Computed values

CdHgZn₂S₄ (I-42m) | DFT-PBEsol (remark: without LO-TO splitting) | maximum zone-center phonon frequency (no LO-TO splitting) 313 1/cm
Cs2MoOBr5 (I4mm) | DFT-PBEsol | conduction-band effective mass 1.32 m0
LaMg2Cu2 (I4/mmm) | optB88-vdW (remark: without LO-TO splitting) | maximum zone-center phonon frequency (no LO-TO splitting) 320 1/cm
beta-cristobalite-type germanium(IV) oxide (I-42d), (001) biaxial strain, ε = +2% | WC | E(ε) − E(0) 0.869 meV per atom | average in-plane normal stress (+ tensile, − compressive) 0.686 GPa
RbLi₂BiBr₅Cl (P1) | DFT-r2SCAN | total (electronic + ionic) dielectric constant 9.5
Nb₃Mo₂Rh (P4/mmm) | DFT-r2SCAN | electronic DOS in a window of about ±0.2 eV centered on the Fermi energy 0.636 states/eV per atom | direction-averaged ωp 4.311 eV | Drude plasma frequency for light polarized in the basal plane 4.569 eV | Drude plasma energy ħω_p along the c axis 3.743 eV | ⟨ρλ⟩ (orientational average) 13.88 10⁻¹⁶ Ω m² | basal-plane resistivity scaling figure of merit (ρ0λ) 12.30 10⁻¹⁶ Ω m²
Nb₃B₄ (Immm) | optPBE-vdW | theoretical band gap 0.00 eV [measured: band gap 0 eV (metallic, no gap)]
CuAg2Ni3O6 (C2/m) | DFT-HSE06 | magnetization M 0.25 μ_B/atom
luzonite-type InGa₃P₄ | SG4 | lowest zone-centre optic mode frequency (negative when imaginary) 75.99 1/cm
In₂Ga₂P₃Sb (Cmm2) | DFT-r2SCAN (remark: without LO-TO splitting) | maximum zone-center phonon frequency (no LO-TO splitting) 326 1/cm
VS₂ (vanadium(IV) sulfide) (R3m), [1-100] axis strained uniaxially by -1.2% | r²SCAN+rVV10 | average volume per atom 17.5 Å^3/atom
CaAuZn2Ge (I4mm) | DFT-PBEsol | average volume per atom 18.9 Å^3/atom
Cs₄BiAsSb₄ (Fmm2), lattice fixed to that of Fr₄BiAsSb₄ | DFT-r2SCAN | lowest zone-centre optic mode frequency (negative when imaginary) 10.65 1/cm
HfSn₃S₆Se₂ (C2/m) | DFT-PBEsol | average volume per atom 23.8 Å^3/atom
CuHg2GaS4 (I-4) | DFT-PBEsol | bulk elastic modulus 72 GPa
Fe₂PdAl₃ (P-3m1) | MACE-MPA-0 (machine-learned potential) | bulk elastic modulus 138 GPa
Zr₂InAl (P4/mmm) | DFT (LDA) (remark: without LO-TO splitting) | maximum zone-center phonon frequency (no LO-TO splitting) 315 1/cm
K₂AuH₅ (I4mm) | DFT-PBEsol | theoretical minimum direct energy gap 1.639 eV
YSc₂AlN₄ (Cmmm), (010) biaxial strain, ε = +2.4% | LDA (VWN) | theoretical minimum direct energy gap 0.169 eV
PtAgCu (P3m1) | EAM (force field) | bulk elastic modulus 147 GPa
kesterite-type copper zinc tin selenide, (100) biaxial strain, ε = +0.5% | DFT-PBEsol | average volume per atom 22.7 Å^3/atom [measured: unstrained Cu2ZnSnSe4 (I-42m): volume 22.93 Å³/atom (diffraction)]
Mn₂Bi (P4/nmm) | DFT-HSE06 (remark: not the ground state; doubtful) | bulk elastic modulus 53 GPa
Li2LaBiTe4 (P2/m) | DFT-PBEsol (remark: without LO-TO splitting) | maximum zone-center phonon frequency (no LO-TO splitting) 222 1/cm
AlNbO₄ (aluminum orthoniobate) (Pnc2) | DFT-HSE06 | unit-cell edge length a 4.808 Å | lattice parameter b 4.586 Å | length of lattice vector c 5.454 Å | D_calc 5.078 g cm⁻³ | average nearest-neighbour interatomic distance 1.882 Å | minimum first-shell distance around Al 1.842 Å